DFT results

Compound  Symmetry  System  Method  Remark  Result  experiment
monoclinic Al2GaScN4  Pm, No. 6  uniaxial strain ε = +2.25% along [010]  DFT-PBEsol  -  computed VBM–CBM gap 2.86 eV  -
monoclinic HfPbAg2S4  C2/m, No. 12  -  DFT-PBEsol  -  formation energy -0.70 eV per atom  -
monoclinic GeSi2N4  Pm, No. 6  (001) plane strained biaxially by +1.5%  DFT-PBEsol  -  reciprocal of the direction-averaged inverse hole effective mass 1.097 m_e; ΔE vs. the undeformed cell 6.083 meV atom⁻¹; mean in-plane stress σ∥ (positive = tensile) 5.929 GPa  -
half-Heusler CoTiAs  -  +1.5% [001]/[110] shear strain  DFT-PBEsol  -  average nearest-neighbour interatomic distance 2.384 Å; minimum distance from Ti to its nearest neighbors 2.383 Å; largest Ti–ligand distance in the first coordination shell 2.413 Å  -
SnSi13  R3  -  GFN1-xTB (tight binding)  -  polycrystalline transverse sound velocity 4.169 km/s; ΘD (elastic) 489.9 K  -
SiGe  P3m1  at 4 GPa  GFN1-xTB (tight binding)  without LO-TO splitting  highest Γ-point phonon frequency 476 cm⁻¹  Si0.5Ge0.5 (diamond-type random alloy, Fd-3m): highest zone-centre phonon = 490 cm⁻¹ (film, 300 K, Raman scattering)
NiP2  Pnnm  -  revPBE  -  electronic density of states near the Fermi level (within about 0.2 eV) 0.274 states/eV per atom  -
orthorhombic ZrSi3O8  Fmm2, No. 42  -  HSE06@PBE  -  computed VBM–CBM gap 6.53 eV  -
BiPd  P63/mmc  -  SCAN  doubtful: it includes the strain energy of another functional's geometry  E − E(Cmc21) -69.76 meV atom⁻¹  -
trigonal NbMo3S5Se3  P3m1, No. 156  -  r2SCAN+D3(BJ)  -  electronic density of states near the Fermi level (within about 0.4 eV) 0.229 states/eV per atom  -
rocksalt SnS  Fm-3m, No. 225  -  DFT-r2SCAN  -  arithmetic mean of the Voigt and Reuss shear moduli 33.46 GPa; Hill Young's modulus EH 84.38 GPa; elastic modulus C11 144.1 GPa; elastic modulus C12 16.23 GPa; elastic modulus C44 21.01 GPa; Poisson's ratio (Hill) 0.261  SnS (Pnma): shear modulus = 23.1 GPa (at room temperature, from the speeds of sound, on a sintered polycrystal), Young's modulus = 39.6 GPa (ultrasonic pulse echo), Poisson's ratio = 0.251 (polycrystal, 97% dense, ultrasonic longitudinal and transverse speeds)
tetragonal HgMgI4  P-4m2, No. 115  (001) plane strained biaxially by -0.75%  HSE06@PBE  -  computed smallest valence-to-conduction band gap at the same k-point 2.710 eV  -
SrPbHf2O6  I4mm  -  MACE-MPA-0 (machine-learned potential)  without LO-TO splitting  highest Γ-point phonon frequency 788 cm⁻¹  -
tetragonal TeBr2  P4_2/mnm, No. 136  -  r2SCAN+D3(BJ)  -  length of lattice vector a 8.112 Å; unit-cell edge length c 3.858 Å; volumetric mass density 3.759 g/cc; average nearest-neighbour interatomic distance 2.781 Å; minimum distance from Te to its nearest neighbors 2.781 Å; largest Te–ligand distance in the first coordination shell 2.781 Å  TeBr2 (phase not stated): density = 5.24 g/cm³
orthorhombic Al3InTi4  Cmmm, No. 65  -  PET-OMAD-S (machine-learned potential)  -  bulk modulus B 109 GPa  -
orthorhombic AlBN2  Amm2, No. 38  under 3 GPa  rev-vdW-DF2  -  b 2.781 Å; unit-cell edge length c 15.09 Å; volumetric mass density 2.971 g/cc; average nearest-neighbour interatomic distance 1.573 Å; minimum distance from N to its nearest neighbors 1.429 Å; largest N–ligand distance in the first coordination shell 1.702 Å  -
TaPtSe4  C2/m  at 4 GPa  DFT (LDA)  -  electronic density of states near the Fermi level (within about 0.2 eV) 0.570 states/eV per atom  -
DyCoTl  Pnma  -  DFT-PBE  -  formation energy -0.07 eV per atom  -
rhombohedral ZrHf  R-3m, No. 166  -  DFT-PBE  -  electronic density of states near the Fermi level (within about 0.2 eV) 1.529 states/eV per atom; mean Fermi velocity ⟨vF⟩ 4.451 10⁵ m/s; arithmetic mean of the Voigt and Reuss shear moduli 36.80 GPa; Hill Young's modulus EH 98.59 GPa; E − E(P-6m2) 62.57 meV atom⁻¹; Poisson's ratio (Hill) 0.340  -
tetragonal ZnLaPO  P4/nmm, No. 129  -  DFT-r2SCAN  -  electron band mass 0.26 m_e  -
monoclinic Sn6SSe2Te3  C2/m, No. 12  -  PET-OMat-S (machine-learned potential)  -  lowest zone-center optical phonon frequency (negative if imaginary) -47.35 cm⁻¹  -
cubic TiBaO3  -  uniaxial strain ε = +1% along [111]  DFT-PBE  -  length of lattice vector a 4.041 Å; volumetric mass density 5.867 g/cc; average nearest-neighbour interatomic distance 2.186 Å; minimum distance from O to its nearest neighbors 2.021 Å; largest O–ligand distance in the first coordination shell 2.021 Å; mean lateral strain ε_lat -0.199 %  unstrained TiBaO3 (cubic perovskite, Pm-3m): a = 4.012 Å (above 200 C); unstrained TiBaO3 (cubic, Pm-3m): density = 6.02 g/cm³
rhombohedral Nb5ZrN6  R32, No. 155  (10-10) plane strained biaxially by +3%  DFT-PBEsol  -  ΔE vs. the undeformed cell 37.19 meV atom⁻¹; mean in-plane stress σ∥ (positive = tensile) 17.98 GPa  -
CuPt-ordered InAlP2  R3m  -  DFT-PBE  -  length of lattice vector a 4.048 Å; unit-cell edge length c 19.87 Å; volumetric mass density 3.599 g/cc; average nearest-neighbour interatomic distance 2.427 Å  -
hcp Tc  -  -  DFT-PBEsol  -  atomic volume 14.0 Å^3/atom  volume = 14.30 Å³/atom (diffraction)
Ag2CuBi  Pmm2  -  PBE+SOC  doubtful: it includes the strain energy of another functional's geometry  formation energy 0.17 eV per atom  -
rhombohedral Ga3YO6  R3, No. 146  -3% biaxial strain in (0001), no Poisson relaxation  DFT-PBE  doubtful  reciprocal of the direction-averaged inverse hole effective mass 3.270 m_e; ΔE vs. the undeformed cell 29.69 meV atom⁻¹  -
tetragonal Zr2SrBaO6  P4/mmm, No. 123  (110) plane strained biaxially by -0.8%  DFT-PBE  -  electron band mass 0.50 m_e  -
rhombohedral NbTaCSi  R3m, No. 160  -  DFT-PBE  -  electronic density of states near the Fermi level (within about 0.2 eV) 0.672 states/eV per atom; mean Fermi velocity ⟨vF⟩ 4.988 10⁵ m/s  -
tetragonal Tl8V4Y  I4/mmm, No. 139  -  DFT-PBE  -  maximum local spin moment 1.670 μ_B  -
orthorhombic Pb2Sr2O3S  Fmm2, No. 42  (001) plane strained biaxially by +1.6%  rev-vdW-DF2  -  ΔE vs. the undeformed cell 2.761 meV atom⁻¹; mean in-plane stress σ∥ (positive = tensile) 1.417 GPa  -
monoclinic InAlSc4N6  C2, No. 5  -  HSE03  -  computed VBM–CBM gap 2.00 eV  -